First-principles data

Formula	Space group	System	experiment	Functional	Remark	Result
ilmenite CoMnO₃	-	-	-	SevenNet-0 (machine-learned potential)	-	bulk modulus B0 132 GPa
h-BN	P63/mmc	+2% uniaxial strain along [0001]	-	rev-vdW-DF2	-	electron effective mass 0.55 m_e
NaLiNbO2	P3m1	-	-	DFT-PBE	-	calculated band-gap energy 0.00 eV
Sb	P4/mmm	-	Sb (R-3m): volume = 29.96 Å³/atom (4 K, diffraction)	DFT-r2SCAN	-	volume per atom 29.4 A^3/atom
trigonal SSe₅Sn₂Ti	P3m1, #156	uniaxially strained by +3% along [112̄0]	-	PBE+D3(BJ)	-	calculated band-gap energy 0.00 eV
Al6PAs5	P3m1	-	-	DFT (LDA)	-	electron effective mass 0.31 m_e
trigonal As₄Si₃	P31c, #159	-	-	DFT-r2SCAN	-	calculated band-gap energy 0.62 eV
tetragonal FeNi₃Pd₂	P4mm, #99	-	-	MACE-MPA-0 (machine-learned potential)	-	elastic stiffness c44 116.1 GPa; ν_VRH 0.318; vL (polycrystal) 5.388 km/s; transverse sound velocity vt of the polycrystalline aggregate 2.785 km/s; elastic Debye temperature θD 397.5 K
CdAl2S4	Fd-3m	on the lattice of CdAl2Se4	unstrained CdAl2S4 (I-4): highest zone-centre phonon = 449 cm⁻¹ (single crystal, Raman scattering)	DFT-PBE	without LO-TO splitting	highest optical phonon frequency at Γ 327 cm-1
SiGe	P3m1	+1.6% biaxial strain in the (0001) plane	-	optB88-vdW	-	calculated lowest direct bandgap 0.233 eV
Ruddlesden–Popper F₄K₂Ni	-	-	volume = 14.99 Å³/atom (diffraction)	PET-OMat-S (machine-learned potential)	-	volume per atom 15.6 A^3/atom
monoclinic AlCl₂P₂Sb	P2/m, #10	-	-	DFT-PBE	doubtful	N(E) within ~0.2 eV of EF 0.275 states/eV per atom
trigonal Mo₃ReS₅Se₃	P3m1, #156	+2.4% strain along the [112̄0] axis, no transverse cell relaxation	-	DFT (LDA)	-	calculated band-gap energy 0.00 eV
tetragonal Cd₃Se₂Sn₂Te₃	I4mm, #107	P = 2 GPa	-	DFT-PBE	-	calculated band-gap energy 0.00 eV
monoclinic Bi₂In₂Pd₃	C2/m, #12	-	-	TPSS	-	N(E) within ~0.2 eV of EF 0.427 states/eV per atom
hexagonal SiSn	P6₃mc, #186	-	-	GFN1-xTB (tight binding)	-	volume per atom 27.5 A^3/atom
Ti5C2N3	C2/m	-	-	LAK	-	N(E) within ~0.2 eV of EF 0.330 states/eV per atom
orthorhombic FeMnNiPt	Pmmm, #47	-	-	DFT-PBEsol	doubtful: it includes the strain energy of another functional's geometry	formation energy from the elements -0.08 eV per atom
TaNb3O8	Cmmm	-	-	SevenNet-l3i5 (machine-learned potential)	-	volume per atom 12.3 A^3/atom
tetragonal CdGe₂S₄Zn	P4mm, #99	P = 3 GPa	-	rev-vdW-DF2	-	N(E) within ~0.4 eV of EF 0.275 states/eV per atom
rhombohedral GeN₈Si₄Sn	R3m, #160	-	-	DFT-PBE	-	electron effective mass 0.30 m_e
trigonal CuGaSeTe	P3m1, #156	-	-	PET-MAD-S 1.6 (machine-learned potential)	-	formation energy from the elements -0.40 eV per atom
cubic Co₇Ge₆Hf₄	Im3̄m, #229	-	-	DFT-PBE	-	N(E) within ~0.4 eV of EF 0.483 states/eV per atom
rhombohedral AlCuOSe	R3m, #160	-	-	DFT-PBE	-	lattice parameter a 3.339 Å; length of lattice vector c 19.58 Å; ρ_calc 4.889 g cm⁻³; average nearest-neighbour interatomic distance 2.039 Å
L12 Pd₃Ti	Pm3̄m, #221	-	volume = 13.94 Å³/atom (diffraction)	DFT-r2SCAN	-	volume per atom 14.8 A^3/atom
orthorhombic Ge₄Si₃Sn	Pmm2, #25	-	-	PBE0	-	calculated band-gap energy 1.51 eV
SnSe	-	sheet, +2% biaxial strain in its plane	-	DFT-PBE	-	calculated band-gap energy 1.18 eV
CoCu2	P-3m1	-	-	DFT-PBE	-	net magnetization 0.50 μ_B/atom
B20 FeSi	-	-	smallest direct gap = 0.07 eV (cubic FeSi (B20), single crystal, 7 K, spectroscopic ellipsometry)	GW (G0W0@PBE)	doubtful: the step to a band edge, which was taken from another method's bands, may not hold here	calculated lowest direct bandgap 0.220 eV
monoclinic GeIr₃Nb₃Si₂Sn	Pm, #6	-	-	DFT-PBEsol	-	formation energy from the elements -0.37 eV per atom
CaS	Fm-3m	on the lattice of CaSe	unstrained CaS (Fm-3m): highest zone-centre phonon = 232 cm⁻¹ (infrared spectroscopy)	DFT-r2SCAN	without LO-TO splitting	highest optical phonon frequency at Γ 167 cm-1
NbS₈Sn₃	-	sheet, isotropic in-plane strain of +0.5%	-	CHGNet 0.3.0 (machine-learned potential)	-	strain energy per atom 0.277 meV per atom; mean in-plane 2D stress (positive = tensile) 0.211 N/m